DFT results

compound; space group; system; theory; remark; result; lab value
columbite O2Ti; -; In on the Ti site, 1 in 16; HSE12; -; "calculated gap between the highest occupied and lowest unoccupied levels 2.506 eV; total magnetic moment per cell 1 Bohr magnetons; largest single-site spin moment (m_max) 0.480 Bohr magnetons"; -
InAl4P2As3; I-4m2; neutral Al-on-As antisite (next to 2 Al and 2 In), 30-atom cell; HSE06; -; "calculated largest eigenvalue gap in the neighborhood of the Fermi level 0.425 eV; calculated gap between the highest occupied and lowest unoccupied levels 0.000 eV"; -
monoclinic Ba2O8Si3 (100) surface; No. 14; 12.4 Å film; HSEsol; -; valence band maximum below the vacuum level 6.48 eV; -
Pb2CdSeTe2; C2/m; (110) surface, 4.2 Å film; HISS; -; valence band maximum below the vacuum level 5.38 eV; -
hexagonal LaO4P; -; Si on the P site, 1 in 6; r²SCAN; -; "calculated largest eigenvalue gap in the neighborhood of the Fermi level 5.351 eV; calculated gap between the highest occupied and lowest unoccupied levels 0.121 eV"; undoped LaO4P (P21/c): optical gap 8.0 eV (host exciton creation energy near 10 K)
tetragonal Ag2MgSiTe4; No. 121; -; r2SCAN+D4; doubtful: it includes the strain energy of another functional's geometry; ΔHf -0.31 eV/atom; -
orthorhombic Cl3CrCs2I3In; No. 42; -; GGA-PBEsol; -; calculated VBM–CBM gap 0.72 eV; -
tetragonal Al2InNi3 (110) surface; No. 123; 4.1 Å film; PBEsol+DMFT; -; "maximum dynamically screened moment of a d shell in the paramagnetic state 0.097 Bohr magnetons; largest instantaneous d-shell moment m_inst 0.956 Bohr magnetons; ratio of the quasiparticle effective mass to the band mass 1.280"; -
cubic Mg2PdSc; No. 216; -; GGA-PBEsol; -; "c44 42.65 GPa; νH 0.342; polycrystalline P-wave velocity 4.960 km s⁻¹; aggregate shear-wave velocity VS 2.430 km s⁻¹; elastic Debye temperature θD 307.6 K"; -
Hf6ZrNbN8; P3m1; C substituting for N (site 7 of 8), 12.5% C; PBEsol+DMFT; -; "maximum dynamically screened moment of a d shell in the paramagnetic state 0.000 Bohr magnetons; largest instantaneous d-shell moment m_inst 1.580 Bohr magnetons"; -
monoclinic ClHORb2 (010) surface; No. 11; 8.8 Å film; r2SCAN+rVV10; -; E_vac − E_CBM 1.28 eV; -
orthorhombic NiTi3 (001) surface; No. 63; 6.1 Å film; vdW-DF2; -; WF 4.33 eV; -
tetragonal F5PdTl2; No. 123; neutral F vacancy defect (1-fold site), 32-atom cell, from the pure elements; GGA-PBEsol; doubtful; defect formation energy 2.75 eV; -
hexagonal Ca3Ga3Ge2Pd; No. 189; -; GGA-PBEsol; -; "c33 126.8 GPa; c44 60.20 GPa; νH 0.235; polycrystalline P-wave velocity 4.777 km s⁻¹; aggregate shear-wave velocity VS 2.812 km s⁻¹; elastic Debye temperature θD 342.9 K"; -
Ti3FeIr2; P4/mmm; (110) surface, 4.1 Å film; PBEsol+DMFT; -; "maximum dynamically screened moment of a d shell in the paramagnetic state 1.459 Bohr magnetons; largest instantaneous d-shell moment m_inst 2.188 Bohr magnetons; ratio of the quasiparticle effective mass to the band mass 1.907"; -
triclinic Ir2Ni2Rh3; No. 2; -; HISS; -; calculated VBM–CBM gap 0.00 eV; -
triclinic Cd4S5TeZn2; No. 1; -; r²SCAN; -; "a-axis lattice constant 4.090 Å; b-axis length 6.770 Å; lattice constant c 10.90 Å"; -
monoclinic F2H2HgMgO2; No. 6; -; SevenNet-0+D3(BJ) (machine-learned potential); -; "G_Hill 21.60 GPa; Young's modulus (Voigt–Reuss–Hill average) 59.32 GPa; ω_max(Γ) of the simulation cell 3472 cm-1; νH 0.373; polycrystalline P-wave velocity 4.311 km s⁻¹; aggregate shear-wave velocity VS 1.940 km s⁻¹"; -
tetragonal Ca2GaPt7Si3; No. 119; -; r2SCAN-L; -; electronic density of states near the Fermi level (within about 0.4 eV) 0.289 states/eV per atom; -
monoclinic In4SSe2Te3; No. 8; Br on the Te site (site 1 of 3), 1 in 9; PET-OMat-S (machine-learned potential); doubtful: it includes the strain energy of another functional's geometry; substitutional energy -1.05 eV; -
tetragonal FeMnSn4 (100) surface; No. 97; 6.5 Å film; GGA-PBEsol; -; WF 4.22 eV; -
rhombohedral As3Cd2KMg2; No. 166; neutral Ar in an interstitial position, 32-atom cell; HSEsol; -; "calculated largest eigenvalue gap in the neighborhood of the Fermi level 0.803 eV; calculated gap between the highest occupied and lowest unoccupied levels 0.803 eV"; -
orthorhombic Al2MgTe4; No. 40; -; sX-LDA; -; calculated VBM–CBM gap 1.29 eV; -
BaSnS3; Pnma; (010) surface, 3.9 Å film; r2SCAN+D3(BJ); -; valence band maximum below the vacuum level 6.60 eV; -
tetragonal SiTaZr; No. 129; -; HSE06; doubtful; electronic density of states near the Fermi level (within about 0.2 eV) 0.302 states/eV per atom; -
tetragonal MnTa2W (110) surface; No. 123; 8.8 Å film; GGA-PBEsol; -; electronic density of states near the Fermi level (within about 0.2 eV) 0.896 states/eV per atom; -
monoclinic Br2CdO2Sn2; No. 12; -; HSE12s; -; calculated VBM–CBM gap 2.74 eV; -
trigonal Co3MoRu6; No. 156; Ir on the Co site (next to 9 Co and 3 Mo), 16.7% Ir; GGA-PBEsol; -; "a-axis lattice constant 2.676 Å; lattice constant c 20.82 Å; mean dopant-site bond length (CN = 12) 2.662 Å; volume change per atom 1.368 %"; -
monoclinic Se5Sn; No. 12; 2D slab, 2 layers; rVV10; -; E_vac − E_CBM 5.49 eV; -
triclinic C2MoN2Zr3; No. 1; neutral Zr on the Mo site, 32-atom cell, from the pure elements; SCAN+rVV10; doubtful: it includes the strain energy of another functional's geometry; defect formation energy -3.14 eV; -
β-NaFeO2-type InLiS2 (100) surface; -; 13.8 Å film; HSE06; -; calculated VBM–CBM gap 2.79 eV; bulk InLiS2 (orthorhombic, Pna21): band gap 3.57 eV (direct)
orthorhombic AsMgPSi; No. 24; Te on the As site, 1 in 10; optB88-vdW; doubtful: it includes the strain energy of another functional's geometry; substitutional energy 1.18 eV; -